rock-salt YAs | PET-OMat-S (machine-learned potential) | V/N: 25 A^3/atom; vs experiment: volume 24.21 Å³/atom (diffraction)
MnCo4Ni3 (#115), +2% uniaxial strain parallel to [001] | MEAM (force field) | V/N: 11 A^3/atom
ReMoO6 (#99) | PBEsol | V/N: 14 A^3/atom
Ta2WC3 (#12), -2.4% uniaxial strain parallel to [010] | PET-OMAD-S (machine-learned potential) | V/N: 11 A^3/atom
InSc4N5 (#166) | r2SCAN | V/N: 12 A^3/atom
open-framework Si (Si24) (#63), -2.25% equibiaxial strain in (001) | spline MEAM (force field) | V/N: 21 A^3/atom; vs experiment: unstrained Si (Fd-3m): volume 20.02 Å³/atom (diffraction)
Ta2NbCo9 (#164), -1% equibiaxial strain in (10-10) | PBE | V/N: 12 A^3/atom
VSnPtSe6 (#156), +1% uniaxial strain parallel to [11-20] | rev-vdW-DF2 | V/N: 23 A^3/atom